We ran r2SCAN+U+rVV10 on NiW<sub>2</sub>O<sub>7</sub> (#2) and found that its E<sub>form</sub> is -2.02 eV atom⁻¹.
When YReNSeF<sub>2</sub> (#2) is calculated with r2SCAN+rVV10, the E<sub>form</sub> is -2.32 eV atom⁻¹.
When NiPd<sub>2</sub>O<sub>3</sub> (#1) is calculated with r2SCAN+U, the E<sub>form</sub> is -0.74 eV atom⁻¹.
When MnIrBe2 (Fm-3m) is calculated with r2SCAN, the E<sub>form</sub> is -0.54 eV atom⁻¹.
When NiCoIr2O6 (Pmmm) is calculated with r2SCAN+U, the E<sub>form</sub> is -1.05 eV atom⁻¹.
We ran r2SCAN on CuGaSnGeAs<sub>4</sub> (#82) and found that its E<sub>form</sub> is -0.17 eV atom⁻¹.
When SrAl<sub>3</sub>Ge<sub>2</sub> (#12) is calculated with r2SCAN, the E<sub>form</sub> is -0.26 eV atom⁻¹.
We ran r2SCAN+rVV10 on CsRbCu<sub>4</sub>F<sub>12</sub> (#31) and found that its E<sub>form</sub> is -2.16 eV atom⁻¹.
We ran r2SCAN+rVV10 on TiWS<sub>4</sub> (#11) and found that its E<sub>form</sub> is -1.10 eV atom⁻¹.
When WBi<sub>3</sub> (#129) is calculated with r2SCAN+rVV10, the E<sub>form</sub> is 0.07 eV atom⁻¹.
When AlNbO<sub>3</sub> (#187) is calculated with r2SCAN, the E<sub>form</sub> is -2.93 eV atom⁻¹.
When Ti<sub>2</sub>SnO<sub>6</sub> (#13) is calculated with r2SCAN+rVV10, the E<sub>form</sub> is -2.88 eV atom⁻¹.
When MoO (molybdenum(II) oxide) (#2) is calculated with r2SCAN, the E<sub>form</sub> is -1.52 eV atom⁻¹.
When low-temperature Mn<sub>4</sub>Al<sub>11</sub> is calculated with r2SCAN, the E<sub>form</sub> is -0.22 eV atom⁻¹. Experimentally, Mn4Al11 (P-1) has a formation enthalpy of -318.1 kJ/mol, or -0.2198 eV/atom.
We ran r2SCAN+rVV10 on MoTeSe (#8) and found that its E<sub>form</sub> is -0.52 eV atom⁻¹.
When PdCrSe<sub>3</sub> (#10) is calculated with r2SCAN+rVV10, the E<sub>form</sub> is -0.50 eV atom⁻¹.
We ran r2SCAN on Ba<sub>3</sub>MoO<sub>5</sub> (#140) and found that its E<sub>form</sub> is -2.58 eV atom⁻¹.
When Ba<sub>3</sub>CaH<sub>7</sub> (#63) is calculated with r2SCAN, the E<sub>form</sub> is -0.57 eV atom⁻¹.
We ran r2SCAN on Au2ScRuO6 (P1) and found that its E<sub>form</sub> is -1.36 eV atom⁻¹.
We ran r2SCAN on SrGa2Sn3 (Pnma) and found that its E<sub>form</sub> is -0.36 eV atom⁻¹.
We ran r2SCAN+rVV10 on CuInSn<sub>2</sub>SiN<sub>4</sub> (#1) and found that its E<sub>form</sub> is -0.23 eV atom⁻¹.
We ran r2SCAN+rVV10 on NbAl2C3 (R-3m) and found that its E<sub>form</sub> is -0.27 eV atom⁻¹.
We ran r2SCAN on Mn<sub>3</sub>Fe<sub>3</sub>Si<sub>2</sub>B (#189) and found that its E<sub>form</sub> is -0.28 eV atom⁻¹.
We ran r2SCAN on SrIr<sub>2</sub>As<sub>2</sub> (#139) and found that its E<sub>form</sub> is -0.70 eV atom⁻¹.